Cd3STe2 (I-4m2), +1% biaxial strain in the (100) plane; GGA-PBE; volume: 32.6 Å³ per atom
Co₂CuHf (P3m1, No. 156); PW91; net moment: 0.83 μB per atom
GaIn₅N₆ (P3m1, No. 156), -1% uniaxial strain parallel to [0001]; GFN1-xTB (tight binding); volume: 16.5 Å³ per atom
C₅Si₄Sn (R3m, No. 160), +1.6% uniaxial strain parallel to [0001]; MACE-MPA-0 (machine-learned potential); energy relative to the unstrained cell: 3.677 meV/atom; uniaxial stress, positive in tension: 6.270 GPa
Hg2Zn4Se3Te3 (P3m1), +6.75% shear strain between [11-20] and [0001]; Stillinger-Weber (force field) (remark: without LO-TO splitting); top optical phonon: 313 cm⁻¹
BaCu₂GeO₄ (P-3m1, No. 164); HSE03; net moment: 0.10 μB per atom
Co₂FeP₂W (Pmc2₁, No. 26); GGA-PBE; net moment: 0.45 μB per atom
SnO2 (P6222); DFT-LDA; energy of formation: -1.48 eV per atom [observed: SnO2 (rutile, P42/mnm): formation enthalpy = -138.8 kcal/mol]
Al₂C₄Nb₃Ti₃ (P-3m1, No. 164), (0001) in-plane biaxial strain of -1%; GGA-PBEsol; volume: 12.7 Å³ per atom
iron monosilicide (FeSi) (P2₁3, No. 198), using the OsSi cell parameters; PET-OMat-S (machine-learned potential) (remark: without LO-TO splitting); top optical phonon: 334 cm⁻¹ [observed: unstrained FeSi (cubic B20, P213): highest zone-centre phonon = 436 cm⁻¹ (Raman scattering)]
PF4Cl (P4/nmm); GGA-PBE; density: 2.233 g/cm³; mean distance to the nearest neighbour: 1.776 Å; lattice constant a: 6.341 Å; lattice constant c: 5.267 Å; mean distance from the Cl site to its 20 nearest neighbours: 3.396 Å
HgZnSnS4 (I-4), -3% uniaxial strain along [110]; GGA-PBEsol; energy relative to the unstrained cell: 3.000 meV/atom; uniaxial stress, positive in tension: -1.295 GPa
CoNiSi (F-43m, No. 216); WC; density of states within about 0.2 eV of the Fermi level: 1.609 states/eV per atom; mean Fermi velocity: 1.919 10⁵ m/s; spin polarisation near the Fermi level: -67.59 %; largest spin moment on one atom: 1.328 μB
hafnium titanate (HfTiO₄) (I4₁/amd, No. 141); GGA-PBEsol; energy of formation: -3.31 eV per atom [observed: HfTiO4 (orthorhombic alpha-PbO2 type, disordered, Pbcn): formation enthalpy = -2034 kJ/mol (powder, 298 K, oxide-melt solution calorimetry with tabulated oxide enthalpies)]
tetragonal zircon BVO, +1.2% uniaxial strain parallel to [110]; GGA-PBE; volume: 14.8 Å³ per atom [observed: unstrained BiVO4 (I41/amd): volume = 14.63 Å³/atom (diffraction)]
GeSiTaTi (Pmm2, No. 25); GGA-PBEsol; volume: 15.5 Å³ per atom
Ge2SiC (P-4m2), +2% biaxial strain in the (001) plane, other dimensions held; revPBE+D3(BJ); calculated band gap: 0.00 eV
GeHf₂N₄ (Pm, No. 6); PET-OMat-S (machine-learned potential); shear modulus (Hill average): 37.46 GPa; Young's modulus (Hill average): 101.8 GPa; Poisson's ratio (Hill average): 0.359; longitudinal speed of sound in a polycrystal: 4.772 km/s; transverse speed of sound in a polycrystal: 2.236 km/s; elastic Debye temperature: 301.4 K
CsCl-type CoSi; MACE-MPA-0 (machine-learned potential); volume: 10.4 Å³ per atom
double perovskite strontium magnesium tungstate (I4/m, No. 87), -1% uniaxial strain parallel to [001]; GGA-PBE (remark: doubtful); hole mass (harmonic mean over directions): 1.830 m_e
Ca₃SeSi (P3m1, No. 156); GGA-PBE; lowest optical phonon at the zone centre (negative if imaginary): 70.73 cm⁻¹
Hg₃Tl (Pm-3m, No. 221); PET-OMat-S (machine-learned potential); volume: 29.4 Å³ per atom [observed: volume = 24.72 Å³/atom (diffraction)]
AlAs₂Ga (Pm, No. 6); r2SCAN meta-GGA (remark: doubtful: it includes the strain energy of another functional's geometry); energy of formation: -0.53 eV per atom
YC₃O₆H₃ (R3m, No. 160); HSE06 hybrid DFT; calculated band gap: 5.71 eV